Within PBEsol, tetragonal YCo2BGe (space group I4mm) is found to have a calculated band-gap energy of 0.00 eV. Within LDA, orthorhombic LaLiZn2Al (space group Imm2) (on the lattice of LaPdZn2Al) is found to have a calculated band-gap energy of 0.00 eV. Within Hartree-Fock, orthorhombic Ag2CdGeS2Se2 (space group Fmm2) is found to have a calculated band-gap energy of 7.47 eV. Within HSE06, tetragonal Mg8Cu2AlZn (space group P422) (+0.5% uniaxial strain along [001]) is found to have a calculated band-gap energy of 0.00 eV. antiperovskite Ca3SnO (space group Pm-3m) (-1.5% uniaxial strain along [111]) was studied in GAM, where its calculated band-gap energy equals 0.00 eV. rutile germanium(IV) oxide (space group P4_2/mnm) (-2% uniaxial strain along [110]) was studied in HSE06, where its calculated band-gap energy equals 3.91 eV. When unstrained GeO2 (rutile, P42/mnm) is measured, the band gap is 4.68 eV (10 K, optical absorption). Within HSE06, MoWS6 (space group C2/m) is found to have a calculated band-gap energy of 0.00 eV. cubic Ba2CrTeO6 (space group Fm-3m) was studied in HSE06, where its calculated band-gap energy equals 0.00 eV. Within HSE06, monoclinic ordered Ba0.25Sr0.75AuSb (space group C2/m) is found to have a calculated band-gap energy of 0.00 eV. Within LDA, NiSe2 (space group P-3m1) (-2.4% biaxial strain in the (0001) plane) is found to have a calculated band-gap energy of 0.00 eV. Within r²SCAN+SOC, monoclinic Y6Zn4GaSn (space group C2/m) is found to have a calculated band-gap energy of 0.00 eV. Within OFR2, tetragonal MoPt2Ag (space group P4/mmm) is found to have a calculated band-gap energy of 0.00 eV. monoclinic CO2 (carbon dioxide) (space group Cc) was studied in LDA, where its calculated band-gap energy equals 7.04 eV. Within RS-DDH, Mg2SiO4 (space group Cmc21) (at 5 GPa) is found to have a calculated band-gap energy of 8.52 eV. In the lab, Mg2SiO4 (forsterite, Pnma) at ambient pressure shows a band gap of 8.4 eV (single crystal). Within r²SCANh, Zn7SeTe6 (space group R3m) is found to have a calculated band-gap energy of 1.76 eV. rhombohedral Zr3S2Se4 (space group R3) (at 0.5 GPa) was studied in B1WC, where its calculated band-gap energy equals 1.25 eV. Within HSE06, BaS2 (space group Immm) (+1.2% biaxial strain in the (010) plane) is found to have a calculated band-gap energy of 2.09 eV. As measured, BaS2 (C2/c) has an optical gap of 2.7 eV (give or take 0.1, taken as an indirect gap, at room temperature, from a Tauc plot of transmittance, on a polycrystalline film). orthorhombic Zr4AuCu (space group Cmmm) was studied in HSE06, where its calculated band-gap energy equals 0.00 eV. Within r²SCAN+D3(BJ)+SOC, orthorhombic ordered Zr0.5Ti0.5Si (space group Amm2) is found to have a calculated band-gap energy of 0.00 eV. Within HSE06, Ta8Cd (space group I4/mmm) is found to have a calculated band-gap energy of 0.00 eV. Within HSE06+D3(BJ), trigonal SiP (silicon monophosphide) (space group P-3m1) (+1% biaxial strain in the (0001) plane, other dimensions held) is found to have a calculated band-gap energy of 1.08 eV. Measurements on unstrained SiP (Cmc21) find a band gap of 1.71 eV. Within GW (G0W0 from r²SCAN), trigonal AgLi2LaP2 (space group P-3m1) (+3% uniaxial strain along [0001], other dimensions held) is found to have a calculated band-gap energy of 0.66 eV. Within HISS, rhombohedral double perovskite Ba2BiTaO6 (-2% biaxial strain in the (10-10) plane) (remark: doubtful: the cells may differ in a second way, such as a distortion that only some of them made, so their differences needn't come from the stated change) is found to have a calculated band-gap energy of 3.78 eV. As measured, Ba2BiTaO6 (R-3) has a band gap of 3.2 eV (film, 40 nm, optical absorption). rhombohedral ordered AlP0.6As0.4 (space group R3m) (-2.4% biaxial strain in the (0001) plane) was studied in WC, where its calculated band-gap energy equals 1.00 eV. Within DD-RSH-CAM, tetragonal ordered Cs0.5Rb0.5KSe (space group P4mm) is found to have a calculated band-gap energy of 3.89 eV. Within HSE06, L12 FePd3 (space group Pm-3m) (+3% biaxial strain in the (110) plane) is found to have a calculated band-gap energy of 0.00 eV. Experiment gives unstrained FePd3 (Pm-3m) a band gap of 0 eV (a metal, no gap). Within r2SCAN, tetragonal MgMnNi4Au2N2 (space group I4/mmm) (-1% biaxial strain in the (100) plane) (remark: not the ground state) is found to have a calculated band-gap energy of 0.00 eV. Within PBEsol, rhombohedral MgB2SiO6 (space group R-3) is found to have a calculated band-gap energy of 5.73 eV. tetragonal SrScNiAs2 (space group I-4m2) was studied in r²SCAN+rVV10, where its calculated band-gap energy equals 0.00 eV. Within M06-2X, CdSnSiO5 (space group C2/c) is found to have a calculated band-gap energy of 7.57 eV. rhombohedral ordered Hg0.75Cd0.25Se0.5Te0.5 (space group R3m) was studied in PBEsol, where its calculated band-gap energy equals 0.00 eV. rhombohedral YAuSe2 (space group R-3m) (on the lattice of YAuS2) was studied in HSE06, where its calculated band-gap energy equals 2.18 eV.